* monoclinic ZrO2 (P21/c), +0.75% uniaxial strain along [010]: DFT (PBEsol) cell parameter a 5.109 Å, unit-cell edge length b 5.251 Å, c lattice constant 5.274 Å, theoretical density 5.864 g/cm3, avg. NN distance rNN 2.088 Å, minimum first-shell distance around Zr 2.057 Å; vs experiment: ZrO2 (monoclinic (baddeleyite), P21/c): a = 5.145, b = 5.208 Å (on the paper's own axes); unstrained ZrO2 (monoclinic, P21/c): density = 5.73 g/cm³ (free from Hf)
* AlGaIn2O6 (No. 146), +1.6% biaxial strain parallel to (0001): DFT (PBE) cell parameter a 5.375 Å, c lattice constant 13.76 Å, theoretical density 6.110 g/cm3, avg. NN distance rNN 2.011 Å, minimum first-shell distance around Al 1.968 Å, distance from aluminum to the furthest atom in its first coordination sphere 1.992 Å
* Fe12Ga5Nd2 (No. 166): DFT (PBE) cell parameter a 8.653 Å, c lattice constant 12.69 Å
* stannite Cu2HgSe4Sn: DFT (PBEsol) cell parameter a 5.824 Å, c lattice constant 11.42 Å, theoretical density 6.533 g/cm3, avg. NN distance rNN 2.452 Å; vs experiment: a = 5.818, c = 11.48 Å (stannite, 300 K), density = 6.514 g/cm³ (tetragonal, calculated from lattice parameters, X-ray)